First-principles data

ZnFrAs [No. 187], (11-20) surface, film thickness 6.4 Å by r²SCAN -> electron affinity 2.3 eV
ReMoTaSe6 [No. 8], atomically thin sheet, 1 monolayer by optB88-vdW -> ionization potential 5.3 eV
ZnMo3 [No. 223], W replacing Mo (W_Mo), 1/24 substitution by r2SCAN+rVV10 -> density of states within about 0.4 eV of the Fermi level 0.660 states/eV per atom
NiCaCN, film, in (100) orientation,, film thickness ~9 Å, plane indexed on the ordered lattice, Pb replacing the outermost Ca atoms by LDA -> work function 4.1 eV
Mg8Hg4Te7SSe4 [No. 156] by MACE-MPA-0 (machine-learned potential) -> shear modulus (Hill average) 13.96 GPa, Young's modulus (Hill average) 37.08 GPa, elastic constant C11 59.79 GPa, elastic constant C12 28.52 GPa, elastic constant C13 21.92 GPa, elastic constant C33 59.17 GPa
Ga2Ni3Mn [No. 164], (11-20) surface, film thickness 8.1 Å by r²SCAN -> density of states within about 0.2 eV of the Fermi level 0.521 states/eV per atom, spin polarisation near the Fermi level -19.13 %, largest spin moment on one atom 4.127 μB
Pd9VTa2 [No. 123] by BEEF-vdW (remark: not the ground state) -> density of states within about 0.4 eV of the Fermi level 0.882 states/eV per atom, spin polarisation near the Fermi level 49.96 %, largest spin moment on one atom 2.343 μB
Ga2In2SSe3 [No. 1], neutral Se vacancy (V_Se) (site 4 of 6), 32-site supercell, all Δμ = 0 relative to the elemental phases by rVV10 -> formation energy 2.1 eV
SnGe7 [No. 115] by HSE06 -> calculated widest gap near the Fermi level 0.315 eV, calculated gap between filled and empty levels 0.315 eV [experiment: SnGe7 (alloy, Fd-3m): band gap = 0.44 eV (film, 295 K, micro-photoluminescence peak of the direct band-edge emission)]
Al2CoMn2B2 [No. 65], (100) surface, film thickness 5.7 Å by r2SCAN+rVV10 -> density of states within about 0.2 eV of the Fermi level 0.389 states/eV per atom, spin polarisation near the Fermi level 6.74 %, largest spin moment on one atom 3.009 μB
CrAgSrTe3 [No. 11], (010) surface, film thickness 8.4 Å by r²SCAN -> surface energy 0.5 J/m2
Sn2Ga3FeSc3 [No. 189] by r2SCAN+rVV10 -> density of states within about 0.4 eV of the Fermi level 0.346 states/eV per atom
ZnPdMgSr [No. 160], neutral Mg vacancy (V_Mg), supercell size: 32 atoms by HSE06 -> density of states within about 0.4 eV of the Fermi level 0.397 states/eV per atom
AuPd3YB [No. 162], neutral B self-interstitial (B_i), 36-site supercell, all Δμ = 0 relative to the elemental phases by r²SCAN -> formation energy 1.8 eV
Ga2TeSe [No. 156], atomically thin sheet, 1 monolayer by PBEsol+D3(BJ) (remark: doubtful) -> ionization potential 5.0 eV
Ga2Ru2LaB [No. 123], Sn replacing Ga (Sn_Ga), 1/8 substitution by HSE06 -> substitution energy 0.4 eV
NiFe2Se4 [C2/m], (110) surface, 9.9 Å film by r2SCAN+rVV10 (remark: doubtful: it includes the strain energy of another functional's geometry) -> surface energy 0.5 J/m2
SnFr2I4 [No. 139], (100) surface, film thickness 9.2 Å by r²SCAN -> ionization potential 4.8 eV
Pt4Co3Fe [No. 139], Ir replacing Co (Ir_Co) (next to 4 Co and 8 Pt), 1/12 substitution by PET-OMat-S (machine-learned potential) -> substitution energy 0.4 eV
NaVF4 [P21/c], Cl substituting for F (site 3 of 4), 1 in 32 by B3LYP -> calculated gap between filled and empty levels 3.209 eV, net spin moment of the cell 16 μB, largest spin moment on one atom 1.629 μB
Cu2CaO3 [No. 59], Rh replacing Cu (Rh_Cu), with 25% rhodium by HSEsol+SOC -> density of states within about 0.4 eV of the Fermi level 0.249 states/eV per atom
In3Cu2Y3 [No. 157], neutral Cu-on-In antisite (Cu_In), 24-site supercell, all Δμ = 0 relative to the elemental phases by r2SCAN+SOC -> formation energy 1.1 eV
half-Heusler IrNbGe, neutral Li at an interstitial site (Li_i), supercell size: 24 atoms by r²SCAN (remark: doubtful) -> net spin moment of the cell 0.000 μB, largest spin moment on one atom 0.000 μB
Ni3Ti5 [No. 123] by HSE06 -> density of states within about 0.4 eV of the Fermi level 0.638 states/eV per atom